formula  symmetry  case  measured  functional  remark  result
MoAlO2  R-3m  at 12 GPa  -  HSE06 hybrid DFT  -  density of states within about 0.2 eV of the Fermi energy 0.171 states/eV per atom; average band velocity magnitude at EF 9.137 10⁵ m/s
Sn₂Si₄GeC  Pm  [001]–[010] shear strain: +2.25%  -  HSE06 hybrid DFT  -  density of states within about 0.2 eV of the Fermi energy 0.035 states/eV per atom
rock-salt neptunium monoselenide  -  -  ordered moment = 1.3 μB (for Np)  r2SCAN meta-GGA  -  density of states within about 0.2 eV of the Fermi energy 2.069 states/eV per atom; average band velocity magnitude at EF 1.433 10⁵ m/s; spin polarization P close to the Fermi level 79.24 %; maximum local spin moment 4.090 μ_B
MgZnGaAl₂  I4mm  -  -  DFT-LDA  -  density of states within about 0.2 eV of the Fermi energy 0.238 states/eV per atom
Sc₂InS  P6₃/mmc  -  -  r2SCAN meta-GGA  -  density of states within about 0.2 eV of the Fermi energy 0.504 states/eV per atom; isotropic shear modulus μ (Hill approximation) 50.68 GPa; aggregate Young's modulus Y (VRH) 126.0 GPa; elastic constant C11 135.0 GPa; elastic constant C12 42.14 GPa; elastic constant C13 59.58 GPa
PbHgS₂  P4/mmm  -  -  DFT-LDA  -  density of states within about 0.2 eV of the Fermi energy 0.227 states/eV per atom; average band velocity magnitude at EF 7.488 10⁵ m/s; isotropic shear modulus μ (Hill approximation) 28.29 GPa; aggregate Young's modulus Y (VRH) 75.14 GPa; elastic constant C11 109.7 GPa; elastic constant C12 66.45 GPa
LiNi2Al  P4/mmm  -  -  WC  -  density of states within about 0.2 eV of the Fermi energy 0.431 states/eV per atom; average band velocity magnitude at EF 4.724 10⁵ m/s
Ti₃Rh₂NiGa₂Al  Amm2  -  -  BEEF-vdW  -  density of states within about 0.2 eV of the Fermi energy 0.449 states/eV per atom
Sc3Hf2N4  R-3m  -  -  DFT (PBEsol)  -  density of states within about 0.2 eV of the Fermi energy 0.321 states/eV per atom
CaFeSi2  Cmcm  at 10 GPa  -  r2SCAN meta-GGA  -  density of states within about 0.2 eV of the Fermi energy 0.555 states/eV per atom; maximum local spin moment 1.525 μ_B
K2NiF4-type Sr₂MoO₄  -  -  -  rev-vdW-DF2  -  density of states within about 0.2 eV of the Fermi energy 0.371 states/eV per atom
PtIrCu₂Al₆  P3m1  -  -  DFT (PBEsol)  -  density of states within about 0.2 eV of the Fermi energy 0.212 states/eV per atom
Ba₃C  Cmme  -  -  r²SCAN+SOC  -  density of states within about 0.2 eV of the Fermi energy 1.371 states/eV per atom
ZrAu₄  I4/m  -1% (001) biaxial strain  -  HSE06 hybrid DFT  -  density of states within about 0.2 eV of the Fermi energy 0.282 states/eV per atom; strain energy 0.834 meV per atom; mean in-plane stress (negative in compression) -0.920 GPa
Ge₄SiC₅  R3m  -  -  HSE06 hybrid DFT  -  density of states within about 0.2 eV of the Fermi energy 0.129 states/eV per atom
LiAu₂  Fd3̄m  -  -  DFT-LDA  -  density of states within about 0.2 eV of the Fermi energy 0.255 states/eV per atom
VCd  P21/m  -  -  DFT (PBEsol)  doubtful  density of states within about 0.2 eV of the Fermi energy 0.919 states/eV per atom; average band velocity magnitude at EF 2.840 10⁵ m/s
Y6Al2CN  P4/mmm  -  -  r2SCAN meta-GGA  -  density of states within about 0.2 eV of the Fermi energy 0.296 states/eV per atom
simple cubic silicon  -  +2.25% (001) biaxial strain  -  DFT-LDA  -  density of states within about 0.2 eV of the Fermi energy 0.440 states/eV per atom; average band velocity magnitude at EF 12.93 10⁵ m/s
NiAs-type titanium monotelluride  P6₃/mmc  at 4.5 GPa  -  GW (G0W0@PBEsol)  -  density of states within about 0.2 eV of the Fermi energy 0.549 states/eV per atom; average band velocity magnitude at EF 2.343 10⁵ m/s
Ta₃WFe₂  P4/mmm  -  -  DFT (PBEsol)  -  density of states within about 0.2 eV of the Fermi energy 0.796 states/eV per atom; spin polarization P close to the Fermi level 30.87 %; maximum local spin moment 0.924 μ_B
Nb₃TeS₅  P31m  at the lattice parameters of Zr₃TeS₅  -  r²SCAN+D3(BJ)  -  density of states within about 0.2 eV of the Fermi energy 0.841 states/eV per atom
Ni₃CuAl₄  Pmmm  at the lattice parameters of Pt₃CuAl₄  -  r2SCAN meta-GGA  -  density of states within about 0.2 eV of the Fermi energy 0.368 states/eV per atom
Nb2TiZr2N5  R3m  -  -  DFT (PBEsol)  -  density of states within about 0.2 eV of the Fermi energy 0.378 states/eV per atom